Simulation summary

1. TaOCl2Br in C2/m, neutral O vacancy, supercell size: 30 atoms: HSE06+D3(BJ) calculated widest DOS gap near the Fermi level EF 1.965 eV, calculated HOMO-LUMO gap 0.950 eV, M_tot per cell 2 Bohr magnetons, highest spin moment of any atom 0.264 Bohr magnetons
2. Al8P6AsSb in Amm2, neutral H interstitial, supercell size: 32 atoms: r²SCAN calculated widest DOS gap near the Fermi level EF 1.313 eV, calculated HOMO-LUMO gap 0.000 eV
3. AgCuZnSiTe4 in I-4: sX-LDA calculated widest DOS gap near the Fermi level EF 0.754 eV, calculated HOMO-LUMO gap 0.754 eV
4. YVO4 in I4_1/amd: HSE calculated widest DOS gap near the Fermi level EF 4.448 eV, calculated HOMO-LUMO gap 4.448 eV [measured: band gap 3.8 eV (zircon, single crystal, optical absorption and reflectance)]
5. AgCuAsO4 in I-4: HSE calculated widest DOS gap near the Fermi level EF 2.536 eV, calculated HOMO-LUMO gap 2.536 eV, highest spin moment of any atom 0.770 Bohr magnetons
6. MgMn2P2O8F2 in P1, neutral F vacancy (next to 1 Mg and 1 Mn), 30-atom cell: DD-PBE0 (remark: doubtful) calculated widest DOS gap near the Fermi level EF 2.696 eV, calculated HOMO-LUMO gap 2.696 eV
7. BeO in P63/m, neutral O vacancy, 36-atom cell: revPBE0 calculated widest DOS gap near the Fermi level EF 5.948 eV, calculated HOMO-LUMO gap 5.948 eV [measured: undoped BeO (P63mc): band gap 10.6 eV]
8. Pb3SnS4 in Pmn2_1: GW (G₀W₀@r2SCAN) calculated widest DOS gap near the Fermi level EF 1.038 eV, calculated HOMO-LUMO gap 1.038 eV
9. Ba4P2S in I41/amd, N substituting for P, 1 in 8: WC calculated widest DOS gap near the Fermi level EF 1.127 eV, calculated HOMO-LUMO gap 1.127 eV
10. In3Ga2N5 in Imm2, neutral In antisite on the Ga site, supercell size: 30 atoms: r2SCAN+D4 calculated widest DOS gap near the Fermi level EF 0.452 eV, calculated HOMO-LUMO gap 0.452 eV
11. NaSr3TaO6 in R-3c, neutral Sr vacancy, supercell size: 44 atoms: DSH calculated widest DOS gap near the Fermi level EF 3.231 eV, calculated HOMO-LUMO gap 3.225 eV, M_tot per cell 2 Bohr magnetons, highest spin moment of any atom 0.810 Bohr magnetons
12. Be2HgZnSe4 in Cm, substitutional As on the Se site (next to 3 Be and 1 Zn), 6.25% As doping: HSE calculated widest DOS gap near the Fermi level EF 1.917 eV, calculated HOMO-LUMO gap 0.000 eV